Calculated properties

We ran PET-OMAD-S (machine-learned potential) on AlTlPAs (P3m1, No. 156) (remark: without LO-TO splitting) and found that its highest Γ-point phonon frequency is 392 cm⁻¹.
When Al₆PAs₃Sb₂ (Cm, No. 8) (at 8 GPa) is calculated with PBE, the a-axis lattice constant is 17.34 angstrom, the b is 4.005 angstrom, the lattice parameter c is 8.034 angstrom, the ρ is 4.043 g/cm^3, the avg. NN distance rNN is 2.408 angstrom and the minimum first-shell distance around Sb is 2.559 angstrom.
We ran PBE+U on NiInRb₂F₆ (Fm3̄m, No. 225) and found that its a-axis lattice constant is 8.722 angstrom.
We ran PBE+U on Au₂RhEuSi₂ (Cmmm, No. 65) and found that its highest spin moment of any atom is 6.730 μB.
We ran PBEsol on silicon(IV) selenide (C2, No. 5) (-2% biaxial strain in the (001) plane) (remark: doubtful) and found that its hole effective mass (harmonic mean over directions) is 1.016 m_e.
When 1T-hafnium(IV) sulfide (P3̄m1, No. 164) (-0.8% biaxial strain in the (0001) plane) is calculated with PET-OMat-S+D3(BJ) (machine-learned potential), the total energy per atom referenced to zero strain is 1.484 meV per atom and the mean in-plane stress (negative in compression) is -1.438 GPa.
When SnBaO₂ (Pma2, No. 28) (on the lattice of PbSnO2) is calculated with HSE06@PBE, the calculated band gap Eg is 2.90 eV.
When Li2AsCl (P-6m2) (at 8 GPa) is calculated with PET-OMAD-S (machine-learned potential), the mean atomic volume is 15.1 Å3/atom.
We ran PBE on VCuS₂ (P3̄m1, No. 164) (remark: not the ground state) and found that its heat of formation is -0.56 eV/atom.
Experimentally, KCl (Fm-3m) has a band gap of 8.5 eV (rock-salt, approximate). When muriate of potash is calculated with GW (G0W0@PBE), the calculated minimum direct band gap is 8.054 eV.
Measurements on ErAl2 (Fd-3m) find a saturation moment per atom of 2.37 μB (MgCu2 type (C15), 0 K). We ran WC on MgCu2-type erbium dialuminide and found that its magnetic moment per atom is 0.81 μB/atom.
We ran PBE on ordered SrHf₀.₅Zr₀.₅O₃ (I4/m, No. 87) (-3% biaxial strain in the (110) plane) and found that its total energy per atom referenced to zero strain is 30.55 meV per atom and its mean in-plane stress (negative in compression) is -12.01 GPa.
We ran HSEsol on ZrTi3O8 (P2) (at 5 GPa) and found that its calculated minimum direct band gap is 4.465 eV.
When titanous fluoride (R3̄c, No. 167) (on the lattice of InF3) is calculated with PBEsol, the magnetic moment per atom is 0.25 μB/atom.
Experimentally, TiC (Fm-3m) has a formation enthalpy of -184.6 kJ/mol, or -0.9566 eV/atom (298 K). When titanium(IV) carbide (P6₃/mmc, No. 194) is calculated with r2SCAN+rVV10 (remark: doubtful: it includes the strain energy of another functional's geometry), the heat of formation is -0.78 eV/atom.
When Sn₄Li₉ (P6₃/mmc, No. 194) is calculated with MACE-MPA-0 (machine-learned potential), the elastic stiffness constant C44 is 13.62 GPa.
We ran HSE06@PBE on ordered Ga₀.₈₇₅Al₀.₁₂₅Sb (P3m1, No. 156) and found that its calculated minimum direct band gap is 0.707 eV.
We ran PBEsol on ordered Na₀.₅Li₀.₅S (P6₃/mmc, No. 194) (-1.5% biaxial strain in the (0001) plane) and found that its calculated minimum direct band gap is 0.747 eV.
When Hf2WS3Te3 (Cm) is calculated with vdW-DF, the calculated band gap Eg is 0.00 eV.
We ran r2SCAN on Sr₂BaGe₃O₉ (P4/mmm, No. 123) (on the lattice of BaSr2Sn3O9) and found that its avg. NN distance rNN is 2.194 angstrom and its avg. NN distance at the Ge site (6 neighbors) is 2.045 angstrom.
When trigonal dilithium hexafluorozirconate is calculated with PBE (remark: doubtful), the hole effective mass (harmonic mean over directions) is 2.301 m_e.
When As₂OTe₂ (P4/nmm, No. 129) is calculated with PBE+D3(BJ), the a-axis lattice constant is 3.869 angstrom, the lattice parameter c is 14.63 angstrom, the ρ is 6.387 g/cm^3, the avg. NN distance rNN is 2.490 angstrom, the minimum first-shell distance around O is 2.214 angstrom and the longest O–X distance (X = first-shell neighbor) is 2.214 angstrom.
When CdAu₂Pt₂Ge (P6̄m2, No. 187) is calculated with r2SCAN, the electronic density of states near the Fermi level (within about 0.2 eV) is 0.373 states/eV per atom.
We ran r2SCAN on YBr (P-3m1) and found that its electronic density of states near the Fermi level (within about 0.2 eV) is 1.361 states/eV per atom and its average electron speed at the Fermi level is 2.049 10⁵ m/s.
When Co2P (Pnma) is measured, the volume is 10.92 Å³/atom (diffraction). We ran PBEsol on dicobalt phosphide (Fm3̄m, No. 225) and found that its mean atomic volume is 11.0 Å3/atom.
When Al₃CuCoRu (Amm2, No. 38) (-1.2% uniaxial strain along [100]) is calculated with PBE, the electronic density of states near the Fermi level (within about 0.2 eV) is 0.433 states/eV per atom, the degree of spin polarisation around EF is -2.25 %, the highest spin moment of any atom is 0.377 μB, the total energy per atom referenced to zero strain is 0.960 meV per atom and the uniaxial stress (+ tensile, − compressive) is -1.809 GPa.
We ran r2SCAN on Nb5C6 (P63/mcm) (+5.4% shear strain between [11-20] and [0001]) and found that its electronic density of states near the Fermi level (within about 0.4 eV) is 0.307 states/eV per atom, its total energy per atom referenced to zero strain is 14.14 meV per atom and its shear stress is 6.935 GPa.
Measurements on ScAs (Fm-3m) find a volume of 20.39 Å³/atom (diffraction). We ran PBEsol on rock-salt ScAs (Fm-3m) and found that its mean atomic volume is 19.8 Å3/atom.
We ran Tersoff (force field) on 4H-germanium (+1% biaxial strain in the (0001) plane) and found that its total energy per atom referenced to zero strain is 2.553 meV per atom and its mean in-plane stress (negative in compression) is 1.776 GPa.
We ran PBEsol on ordered Mg₀.₅Zn₀.₅Te (R3m, No. 160) and found that its isotropic shear modulus μ (Hill approximation) is 16.13 GPa, its Hill Young's modulus EH is 42.91 GPa, its elastic stiffness constant C11 is 67.02 GPa, its elastic stiffness constant C12 is 30.04 GPa and its elastic stiffness constant C13 is 27.39 GPa.
When CuAu-ordered InGaP2 (P-4m2) is calculated with PBEsol, the elastic stiffness constant C33 is 113.3 GPa, the elastic stiffness constant C44 is 52.20 GPa, the Poisson's ratio νH in the Hill approximation is 0.271, the theoretical Vickers hardness (Hv, empirical model) is 6.094 GPa, the longitudinal sound speed in the polycrystalline material is 5.333 km/s and the transverse elastic wave velocity in the polycrystal is 2.988 km/s.
We ran PBE on ordered CdS₀.₅Se₀.₅ (P4̄m2, No. 115) and found that its mean atomic volume is 27.7 Å3/atom.